Simulation summary

- Ca1 Cl2 N2 (C2/m): r²SCAN+rVV10 conduction-band effective mass 1.64 m0
- germanium(IV) sulfide (GeS2) (I-42d): HSE (remark: without LO-TO splitting) highest phonon wavenumber at q = 0 (without LO–TO splitting) 411 1/cm
- Mg6PtAg (I4/mmm): HSE formation energy per atom -0.33 eV atom⁻¹
- Pb3 S5 Se1 Sn3 (Cm): r²SCANh calculated VBM–CBM gap 1.07 eV
- Fe3Pt6MnNi2 (C2/m): MACE-MPA-0 (machine-learned potential) (remark: not the ground state) formation energy per atom -0.23 eV atom⁻¹
- WMo2S5Te (P3m1), +1% biaxial strain in the (0001) plane: HSE06+D3(BJ) atomic volume 17.7 Å3/atom
- C4 Ge2 Si5 Ta1 (P3m1): GGA-PBEsol calculated VBM–CBM gap 0.00 eV
- Cd2SiO4 (C2/m): GGA-PBEsol calculated direct band gap 0.890 eV
- Pt1 S6 Sn1 Zr1 (P3m1), shear strain of +0.75% between the [11-20] and [1-100] directions: PET-MAD-S 1.6+D3(BJ) (machine-learned potential) E_strained − E_unstrained 0.200 meV/atom, shear stress component 0.417 GPa
- YLiAu4 (R3m): GGA-PBEsol mean density of states in a window of roughly ±0.2 eV centred on E_F 0.475 states/eV per atom, G_Hill 35.02 GPa, modulus of elasticity (Hill average) 95.56 GPa, elastic tensor component C11 173.5 GPa, elastic tensor component C12 108.0 GPa, elastic tensor component C13 83.16 GPa
- calcium pyrotantalate (Ca2Ta2O7) (Fd-3m): LAK atomic volume 13.2 Å3/atom [measured: volume 12.67 Å³/atom (diffraction)]
- BeZnSi2Bi4 (I-4): SCAN0 atomic volume 27.9 Å3/atom
- Pd1 Sr1 Zn1 (P-6m2): r²SCAN formation energy per atom -0.57 eV atom⁻¹
- P2 Sc1 Zr1 (P4/mmm): r²SCAN+SOC mean density of states in a window of roughly ±0.2 eV centred on E_F 0.334 states/eV per atom, ⟨v_F⟩ 7.274 10⁵ m/s
- In6 Sb3 Se1 Te2 (C2/m): r²SCAN crystal density 6.818 g/cm3, average nearest-neighbour interatomic distance 2.977 Å, a-axis lattice constant 13.51 Å, cell length b 6.116 Å, unit-cell parameter c 8.601 Å, interaxial angle β in the conventional cell 107.9 deg
- Ba1 Cd1 Eu4 (P4/mmm): PET-OMat-S (machine-learned potential) atomic volume 42.8 Å3/atom